We ran HSE03 on BaSrHfTiO6 (#47) (+2% biaxial strain in the (100) plane) and found that its computed minimum vertical band gap is 3.717 eV.

When CoNiSi4 (#123) (+2% uniaxial strain along [001]) is calculated with GFN1-xTB (tight binding), the V/N is 14 Å^3/atom.

We ran LDA on Pd2Co2GeSi (#187) (remark: not the ground state) and found that its formation energy per atom is -0.2 eV/atom.

When Ru3PtTiSi5 (#99) is calculated with optB86b-vdW (remark: doubtful), the near-Fermi-level density of states (DOS, window half-width ≈ 0.2 eV) is 0.301 states/eV per atom.

We ran PBEsol on In2Ga3YN6 (P3m1) (-1.5% biaxial strain in the (0001) plane) and found that its relative change in the (0001) interplanar spacing is 1.008 %.

We ran rev-vdW-DF2 on GaB4As5 (#160) and found that its near-Fermi-level density of states (DOS, window half-width ≈ 0.2 eV) is 0.071 states/eV per atom.

In the lab, Pb2MoO5 (C2/m) shows a formation enthalpy of -1274 kJ/mol (298.15 K, solution calorimetry). When Pb2MoO5 (#12) is calculated with PBEsol, the formation energy per atom is -1.7 eV/atom.

We ran PBEsol on a sheet of ReSSe and found that its E_vac − EF is 4.2 eV.

We ran PET-OMAD-S (machine-learned potential) on SrIr2 (#227) and found that its V/N is 19 Å^3/atom.

When MnFe2Ni3 (#51) is calculated with PBE, the computed energy band gap is 0.0 eV.

When CsBa2PBr2 (#187) is calculated with RPBE (remark: doubtful), the harmonic mean of the directional hole effective masses is 2.510 mₑ.

We ran PET-OMat-S (machine-learned potential) on TiSnS2Se2 (#8) (-3.6% uniaxial strain along [100]) and found that its E_strain is 5.010 meV atom⁻¹ and its uniaxial stress (tension positive) is -1.878 GPa.

When HfGeSi2O8 (#119) (-1.6% biaxial strain in the (001) plane) is calculated with PBE, the relative change in the (001) interplanar spacing is 1.272 %.

We ran MACE-MPA-0 (machine-learned potential) on Pd2CoNiGe2 (#187) and found that its formation energy per atom is -0.3 eV/atom.

When Pt3NiCu8 (#47) is calculated with r2SCAN+rVV10, the computed energy band gap is 0.0 eV.

When In2SbBr (P-6m2) (at 4 GPa) is calculated with PBE+D3(BJ), the V/N is 25 Å^3/atom.

We ran PW91 on MnFePd3Pt3 (#38) and found that its near-Fermi-level density of states (DOS, window half-width ≈ 0.2 eV) is 0.753 states/eV per atom, its spin polarisation near the Fermi level is -3.26 % and its maximum atom-resolved spin moment is 3.674 μ_B.

When Li8PbO6 (R-3) (+4.5% shear strain between [1-100] and [0001]) is calculated with PET-MAD-S 1.6 (machine-learned potential), the E_strain is 3.412 meV atom⁻¹ and the tangential stress is 2.714 GPa.

When Nb12Pt2AgAl (#10) is calculated with PBE, the ρ is 9.698 g/cm³, the mean nearest-neighbour (NN) spacing is 2.659 Å, the unit-cell edge length a is 7.350 Å, the lattice constant b is 5.184 Å, the unit-cell parameter c is 7.370 Å and the ∠(a, c) of the conventional cell is 90.13 deg.

When HfSi3C4 (#160) is calculated with r2SCAN+rVV10, the computed minimum vertical band gap is 1.694 eV.

We ran PBE on SrZrFe4 (#216) (at 16 GPa) (remark: doubtful) and found that its net magnetization is 1.0 μB/atom.

We ran PBE on Na2BiPO6 (#148) and found that its V/N is 11 Å^3/atom.

When W2ZrTiN4 (#65) (at 2 GPa) is calculated with PBEsol, the V/N is 10 Å^3/atom.

When FeRu (#123) is calculated with PBEsol (remark: doubtful), the unit-cell edge length a is 2.570 Å, the unit-cell parameter c is 3.546 Å, the ρ is 11.13 g/cm³ and the mean nearest-neighbour (NN) spacing is 2.539 Å.